Calculated properties

1. rhombohedral In₃GaGe₄O₁₄ (R-3m): LAK calculated min. direct gap 2.363 eV
2. hexagonal LiCa₂AgP₂ (P-6m2): HSE06 calculated min. direct gap 1.627 eV
3. monoclinic ordered Si₂.₅Ge₀.₅P₄ (Cc): r²SCAN calculated min. direct gap 0.796 eV
4. Sb2SSeTe (C2/m), -2% biaxial strain in the (100) plane: vdW-DF2 calculated min. direct gap 0.152 eV
5. ZnZrN2 (I41/amd): HSE06 calculated min. direct gap 2.524 eV, direction-averaged hole mass m_h (harmonic mean) 0.524 m_0
6. orthorhombic Y₃GaO₆ (Cmc2₁), at 10 gigapascals: LDA calculated min. direct gap 4.031 eV [measured: Y3GaO6 (Cmc21) at ambient pressure: band gap = 5.49 eV (powder, UV-visible absorption)]
7. orthorhombic perovskite barium titanate: HSE06 calculated min. direct gap 3.808 eV [measured: BaTiO3 (tetragonal, P4mm): smallest direct gap = 3.05 eV (single crystal, 298 K, from k^2 extrapolation, optical absorption edge)]
8. C16H24Cl2N2O4 (P-1), -1% biaxial strain in the (001) plane: PBEsol+D3(BJ) calculated min. direct gap 1.581 eV
9. triclinic C₁₂H₄N₂Te₂ (P-1): vdW-DF-cx calculated min. direct gap 0.569 eV
10. rhombohedral GeAs₂Te₄ (R-3m): HSE06 calculated min. direct gap 0.519 eV
11. tetragonal La₄Cu₄O₄SSe₃ (P4mm): LAK calculated min. direct gap 2.044 eV
12. rhombohedral Zn₃InGaSe₆ (R3): PBEsol calculated min. direct gap 0.988 eV
13. rhombohedral Ga₄Y₃N₇ (R3m): HSEsol calculated min. direct gap 1.866 eV, direction-averaged hole mass m_h (harmonic mean) 0.581 m_0
14. monoclinic Pb₃BeSSe₃ (Cm): rSCAN calculated min. direct gap 1.869 eV
15. rhombohedral C₄Cl₃CoO₄Si (R3), at 4.5 gigapascals: HSE06+D3 calculated min. direct gap 5.265 eV
16. monoclinic Mg₂LuSbO₆ (C2/m): PBEsol calculated min. direct gap 2.457 eV